Simulation summary

Calculations on Ba2P (No. 64) with PBEsol yield a D(E) averaged from about 0.4 eV below to about 0.4 eV above E_F of 0.706 states/eV per atom. Calculations on the neutral v(Pt) defect (next to 2 Au and 10 Pt) in AuPt3 (No. 47) (calculated in a cell of 32 atoms) with r2SCAN+SOC yield a D(E) averaged from about 0.4 eV below to about 0.4 eV above E_F of 1.051 states/eV per atom. Calculations on the C(N) defect in NTi3Zn (No. 63) (1 in every 6 substituted) with MS1 yield a D(E) averaged from about 0.4 eV below to about 0.4 eV above E_F of 0.661 states/eV per atom. With HSE06, we obtain for the neutral Nb(Al) defect in AlNb3Ru4 (No. 123) (calculated in a cell of 32 atoms) a D(E) averaged from about 0.4 eV below to about 0.4 eV above E_F of 0.527 states/eV per atom. With r2SCAN, we obtain for the Cu(Pt) defect in NiPtRhW (No. 119) (1 in every 8 substituted) a D(E) averaged from about 0.4 eV below to about 0.4 eV above E_F of 0.664 states/eV per atom. Calculations on the Rh(Ru) defect in RuSn2 (No. 140) (1 in every 8 substituted) with r2SCAN yield a D(E) averaged from about 0.4 eV below to about 0.4 eV above E_F of 0.566 states/eV per atom. Calculations on the Sb(As) defect (site 1 of 3) in As3Mo4P (No. 6) (1 in every 12 substituted) with HSEsol yield a D(E) averaged from about 0.4 eV below to about 0.4 eV above E_F of 0.402 states/eV per atom. Calculations on GeSi2Sn (No. 166) with optB88-vdW yield a D(E) averaged from about 0.4 eV below to about 0.4 eV above E_F of 0.060 states/eV per atom. With PBEsol, we obtain for the neutral v(Sn) defect in Ag2SbSnTe4 (No. 10) (calculated in a cell of 32 atoms) a D(E) averaged from about 0.4 eV below to about 0.4 eV above E_F of 0.428 states/eV per atom. With vdW-DF2, we obtain for Cu2Sc3Zn (No. 164) a D(E) averaged from about 0.4 eV below to about 0.4 eV above E_F of 0.964 states/eV per atom. With SG4, we obtain for the N(B) defect (site 2 of 3) in B4FeHf (No. 65) (1 in every 16 substituted) a D(E) averaged from about 0.4 eV below to about 0.4 eV above E_F of 0.371 states/eV per atom. With HISS, we obtain for RuO2 (P42/mnm) a D(E) averaged from about 0.4 eV below to about 0.4 eV above E_F of 0.093 states/eV per atom. With HSE06, we obtain for the neutral C(i) defect in MgS8Sr3Y3 (No. 166) (calculated in a cell of 30 atoms) a D(E) averaged from about 0.4 eV below to about 0.4 eV above E_F of 0.084 states/eV per atom. With HSE06, we obtain for a neutral Sc-on-Zn antisite in ScZn2Ga (P4/mmm) (32-atom cell) a D(E) averaged from about 0.4 eV below to about 0.4 eV above E_F of 0.428 states/eV per atom. With PBEsol, we obtain for the neutral Hf(Y) defect in HfN3Y2 (No. 139) (calculated in a cell of 30 atoms) a D(E) averaged from about 0.4 eV below to about 0.4 eV above E_F of 0.194 states/eV per atom. Calculations on Mo3PdRh5Zr9 (No. 149) (distant pair) with PBEsol yield a D(E) averaged from about 0.4 eV below to about 0.4 eV above E_F of 0.621 states/eV per atom and a pair interaction energy E_int (negative values indicate attraction) of -0.048 eV. With r2SCAN, we obtain for the O(N) defect in NbO-type MoN (1 in every 12 substituted) a D(E) averaged from about 0.4 eV below to about 0.4 eV above E_F of 0.363 states/eV per atom. With PBEsol, we obtain for the Ag(Mg) defect in Cu4MgSc (No. 216) (25% Ag doping) a D(E) averaged from about 0.4 eV below to about 0.4 eV above E_F of 0.517 states/eV per atom. Calculations on a neutral Pt vacancy (site 2 of 5) in Pt5SSe8Te (P3m1) (45-atom cell) with r2SCAN+D3(BJ) yield a D(E) averaged from about 0.4 eV below to about 0.4 eV above E_F of 0.269 states/eV per atom. With PBEsol, we obtain for the In(Pd) defect in GeNiPd (No. 129) (25% In doping) a D(E) averaged from about 0.4 eV below to about 0.4 eV above E_F of 0.487 states/eV per atom. Experiment gives MnCo2Ge (Fm-3m) an ordered moment of 3.25 μB (for Mn, XMCD). Calculations on MnCo2Ge (P4/mmm) with r2SCAN yield a D(E) averaged from about 0.4 eV below to about 0.4 eV above E_F of 0.450 states/eV per atom, a spin polarization near the Fermi level of 40.13 % and a largest on-site spin moment of 3.241 μB. Calculations on the Mn(Mo) defect in CMoNNb (No. 187) (1 in every 8 substituted) with HSE06 yield a D(E) averaged from about 0.4 eV below to about 0.4 eV above E_F of 0.276 states/eV per atom. Calculations on Rh3Pt (P63/mmc) with r2SCAN+SOC yield a D(E) averaged from about 0.4 eV below to about 0.4 eV above E_F of 1.706 states/eV per atom. With PBEsol, we obtain for Si substituting for Ga (site 2 of 3) in In3Ga3N4As2 (P3m1) (1 in 9) a D(E) averaged from about 0.4 eV below to about 0.4 eV above E_F of 0.162 states/eV per atom. Calculations on V (No. 223) with optPBE-vdW yield a D(E) averaged from about 0.4 eV below to about 0.4 eV above E_F of 1.473 states/eV per atom. Calculations on AgPt9Y2 (No. 123) with HISS yield a D(E) averaged from about 0.4 eV below to about 0.4 eV above E_F of 0.609 states/eV per atom. Calculations on the Mg(In) defect in CoIn2Zr6 (No. 189) (25% Mg doping) with BEEF-vdW yield a D(E) averaged from about 0.4 eV below to about 0.4 eV above E_F of 1.185 states/eV per atom. With r2SCAN, we obtain for C4GeSi4Sn (No. 8) a D(E) averaged from about 0.4 eV below to about 0.4 eV above E_F of 0.082 states/eV per atom and an enthalpy of mixing ΔH_mix from the Cm end members SnGeSi8 and SnGeC8 of -352.6 meV per atom. With r2SCAN+rVV10, we obtain for the neutral v(Rh) defect in Mo2NiRh (No. 47) (calculated in a cell of 32 atoms) a D(E) averaged from about 0.4 eV below to about 0.4 eV above E_F of 0.805 states/eV per atom. Calculations on Al6CoSi2 (No. 157) with PBEsol yield a D(E) averaged from about 0.4 eV below to about 0.4 eV above E_F of 0.262 states/eV per atom. With HSE06, we obtain for the neutral Va(V) defect (site 2 of 5) in IrMoV14 (No. 123) (calculated in a cell of 32 atoms) a D(E) averaged from about 0.4 eV below to about 0.4 eV above E_F of 0.936 states/eV per atom. Calculations on the I(S) defect (site 3 of 8) in NbS8Sn3 (No. 156) (1 in every 24 substituted) with r2SCAN+D3(BJ) yield a D(E) averaged from about 0.4 eV below to about 0.4 eV above E_F of 0.284 states/eV per atom.